* K2Ga2As3 [No. 14], ε_[100] = +1.5%, uniaxial: PBEsol (remark: without LO-TO splitting) highest zone-center phonon frequency 250 cm-1
* V4Mo3Co [No. 123]: PET-OMat-S (machine-learned potential) (remark: without LO-TO splitting) highest zone-center phonon frequency 296 cm-1
* CO2-III, pressurized to 6 GPa: MACE-MPA-0+D3(BJ) (machine-learned potential) (remark: without LO-TO splitting) highest zone-center phonon frequency 2387 cm-1; vs expt.: CO2 (alpha-CO2 (cubic), Pa-3): highest zone-centre phonon 2344 cm⁻¹ (film, 65 K, infrared transmission spectroscopy)
* In6GaAlN8 [P3m1]: PET-OMat-S (machine-learned potential) (remark: without LO-TO splitting) highest zone-center phonon frequency 644 cm-1
* CBrN [No. 107], pressurized to 4 GPa: optB88-vdW (remark: without LO-TO splitting) highest zone-center phonon frequency 2177 cm-1; vs expt.: CBrN (Pmmn) at ambient pressure: highest zone-centre phonon 2190 cm⁻¹ (polycrystal, 78 K, Raman)
* InBPSb [No. 156]: PBEsol (remark: without LO-TO splitting) highest zone-center phonon frequency 658 cm-1
* Mg2ZnAl [No. 38]: SOGGA (remark: without LO-TO splitting) highest zone-center phonon frequency 310 cm-1
* Nb6MnAl [No. 200]: HSE06 (remark: without LO-TO splitting) highest zone-center phonon frequency 320 cm-1
* CuAgSbO3 [No. 7]: PBEsol (remark: without LO-TO splitting) highest zone-center phonon frequency 602 cm-1
* RbCuFeTe2 [No. 119]: MACE-MPA-0 (machine-learned potential) (remark: not the ground state; without LO-TO splitting) highest zone-center phonon frequency 185 cm-1
* In2Al4As3Sb3 [No. 156]: PET-OMAD-S+D3(BJ) (machine-learned potential) (remark: without LO-TO splitting) highest zone-center phonon frequency 362 cm-1
* Re6IrCo [No. 123]: MACE-MPA-0 (machine-learned potential) (remark: without LO-TO splitting) highest zone-center phonon frequency 176 cm-1
* AgBaCoH6 [No. 216]: MACE-MPA-0 (machine-learned potential) (remark: without LO-TO splitting) highest zone-center phonon frequency 1766 cm-1
* LiHfIrGe [F-43m]: PBEsol (remark: without LO-TO splitting) highest zone-center phonon frequency 400 cm-1
* Sr2La2ZnW2O12 [No. 166]: PET-OMat-S (machine-learned potential) (remark: without LO-TO splitting) highest zone-center phonon frequency 819 cm-1
* Cu13Co2 [No. 12]: EAM (force field) (remark: without LO-TO splitting) highest zone-center phonon frequency 268 cm-1
* Li2YScSe4 [P2/m]: SevenNet-0 (machine-learned potential) (remark: without LO-TO splitting) highest zone-center phonon frequency 247 cm-1
* ZrNbVN3 [No. 44]: MACE-MPA-0 (machine-learned potential) (remark: without LO-TO splitting) highest zone-center phonon frequency 497 cm-1
* CaMg6La [No. 187]: r²SCAN (remark: without LO-TO splitting) highest zone-center phonon frequency 231 cm-1
* Fe3Co3Pd4 [P3m1]: MACE-MPA-0 (machine-learned potential) (remark: without LO-TO splitting) highest zone-center phonon frequency 243 cm-1
* CoPdGeSi3 [No. 160]: PBEsol (remark: without LO-TO splitting) highest zone-center phonon frequency 362 cm-1
* Ba2TiNbO6 [No. 123]: MACE-MPA-0 (machine-learned potential) (remark: without LO-TO splitting) highest zone-center phonon frequency 464 cm-1
* Ni5Ag3 [Cmmm]: SevenNet-0 (machine-learned potential) (remark: without LO-TO splitting) highest zone-center phonon frequency 227 cm-1
* SrCaMg4Cu4 [P-1]: PET-OMat-S (machine-learned potential) (remark: without LO-TO splitting) highest zone-center phonon frequency 240 cm-1
* AuCuIn [No. 187]: PET-OMat-S (machine-learned potential) (remark: without LO-TO splitting) highest zone-center phonon frequency 170 cm-1
* Pt3Te2 [No. 63]: PET-OMat-S (machine-learned potential) (remark: without LO-TO splitting) highest zone-center phonon frequency 175 cm-1
* Au2GaSn2 [No. 36]: MACE-MPA-0 (machine-learned potential) (remark: without LO-TO splitting) highest zone-center phonon frequency 175 cm-1
* Co12Ag3Pd [No. 187]: MACE-MPA-0 (machine-learned potential) (remark: without LO-TO splitting) highest zone-center phonon frequency 286 cm-1
* Y3RuTl3Ge2 [No. 189]: PBEsol (remark: without LO-TO splitting) highest zone-center phonon frequency 196 cm-1
* Ru2Ni2Cu2AlGa [P4mm]: PET-OMat-S (machine-learned potential) (remark: without LO-TO splitting) highest zone-center phonon frequency 317 cm-1
* Ag3In2 [No. 164]: MACE-MPA-0 (machine-learned potential) (remark: without LO-TO splitting) highest zone-center phonon frequency 153 cm-1
* ScAgGa [No. 187]: MACE-MPA-0 (machine-learned potential) (remark: without LO-TO splitting) highest zone-center phonon frequency 197 cm-1